{"compound": "C15 LaAl2", "method": "PET-OMat, Reuss's bound at 300 K, on a structure that the potential relaxed and DFT didn't", "bulk modulus [GPa]": 60, "measured": "bulk modulus = 69 GPa"}
{"compound": "cesium mercury chloride Cs2HgCl4", "space_group": "Pnma, no. 62", "method": "DFT (r2SCAN)", "isotropic shear modulus [GPa]": 3.37, "isotropic Young's modulus [GPa]": 9.11, "isotropic Poisson's ratio": 0.352, "elastic constant C11 [GPa]": 32.0, "elastic constant C12 [GPa]": 7.5, "elastic constant C13 [GPa]": 6.5}
{"compound": "aluminum chloride AlCl3", "space_group": "C2/m, no. 12", "method": "DFT (LDA)", "calculated band gap [eV]": 4.91}
{"compound": "EuF3", "space_group": "Pnma", "method": "DFT (r2SCAN)", "energy of formation [eV per atom]": -3.99, "measured": "formation enthalpy = -1584 kJ/mol"}
{"compound": "InSb2Se4Br", "space_group": "C2/m, no. 12", "method": "BEEF-vdW", "lattice constant a [Å]": 21.682, "lattice constant b [Å]": 4.092, "lattice constant c [Å]": 12.594, "cell angle β [degrees]": 119.62, "measured": "a = 20.772, b = 4.002, c = 11.939 Å (293 K, X-ray diffraction, on the paper's own axes)"}
{"compound": "β-AgI", "space_group": "P63mc, no. 186", "method": "RPBE", "energy of formation [eV per atom]": -0.31, "measured": "formation enthalpy = -61.8 kJ/mol (iodargyrite, 298 K)"}
{"compound": "C14 Laves phase TiCr2", "method": "OFR2", "bulk modulus [GPa]": 216, "measured": "bulk modulus = 159 GPa (C14)"}
{"compound": "Heusler Pd2HfIn", "method": "revPBE", "net moment [μB per atom]": 0.00}
{"compound": "α-Cs3Sb2Cl9", "space_group": "P321, no. 150", "method": "AM05", "lattice constant a [Å]": 7.892, "lattice constant c [Å]": 9.384, "measured": "a = 7.633, c = 9.345 Å (diffraction)"}
{"compound": "marcasite-type FeSe2", "space_group": "Pnnm, no. 58", "method": "rVV10", "elastic constant C33 [GPa]": 214, "elastic constant C44 [GPa]": 65.0, "elastic constant C66 [GPa]": 98.8}
{"compound": "rock-salt TiN", "method": "optB86b-vdW", "longitudinal speed of sound [km/s]": 10.1, "transverse speed of sound [km/s]": 6.00, "Debye temperature [K]": 933, "measured": "longitudinal speed of sound = 9.4 km/s (Brillouin scattering), transverse speed of sound = 5.72 km/s (Brillouin scattering), Debye temperature = 636 K (B1, calorimetric, computed per mole of metal atoms only, low-temperature specific heat)"}
{"compound": "orthorhombic CrB", "method": "HSEsol", "remark": "in its own antiferromagnetic order", "net moment [μB per atom]": 0.00}
{"compound": "Cu3PS4", "space_group": "Pmn21, no. 31", "method": "DFT (r2SCAN)", "cohesive energy [eV per atom]": 3.73}
{"compound": "K6Yb3P5S20", "space_group": "C2/c, no. 15", "method": "revPBE", "calculated band gap [eV]": 0.00}
{"compound": "Heusler alloy Ru2TiGe", "method": "PBE0", "calculated band gap [eV]": 1.29}
{"compound": "chalcocyanite (CuSO4)", "method": "DFT-PBE", "lattice constant a [Å]": 8.438, "lattice constant b [Å]": 6.834, "lattice constant c [Å]": 5.061, "measured": "a = 8.396, b = 6.676, c = 4.827 Å (100 K, diffraction, on the paper's own axes)"}
{"compound": "potassium bismuth selenide KBiSe2", "space_group": "R-3m, no. 166", "method": "DFT-PBEsol", "volume [Å³ per atom]": 29.8, "measured": "volume = 30.22 Å³/atom (298 K, diffraction)"}
{"compound": "Ba4Ru3O10", "space_group": "Cmce", "method": "LAK", "remark": "in its own antiferromagnetic order", "net moment [μB per atom]": 0.00}
{"compound": "B2 CoAl", "space_group": "Pm-3m", "method": "revPBE", "bulk modulus [GPa]": 173, "measured": "bulk modulus = 162 GPa"}
{"compound": "K3Cr2P3S12", "space_group": "P21/c, no. 14", "method": "optB86b-vdW", "remark": "it relaxed far from the starting structure", "energy of formation [eV per atom]": -0.74}
{"compound": "cesium indium telluride CsInTe2", "space_group": "C2/c, no. 15", "system": "on the r2SCAN+rVV10 structure", "method": "an optimally tuned hybrid with spin-orbit coupling", "calculated band gap [eV]": 2.69, "measured": "CsInTe2 (I4/mcm): band gap = 2.16 eV"}
{"compound": "α-CaSiN2", "system": "on the r2SCAN structure", "method": "hybrid DFT (HSE06)", "calculated band gap [eV]": 4.76, "measured": "optical gap = 4.16 eV (orthorhombic, powder, diffuse reflection spectrum)"}
{"compound": "ZrO2", "space_group": "P42/nmc", "method": "RPBE", "lattice constant a [Å]": 3.645, "lattice constant c [Å]": 5.373, "measured": "a = 5.11 Å (tetragonal, face-centred fluorite-type cell)"}
{"compound": "FeB-type MnB", "space_group": "Pnma, no. 62", "method": "rev-vdW-DF2", "volume [Å³ per atom]": 8.2, "measured": "volume = 8.59 Å³/atom (300 K, diffraction)"}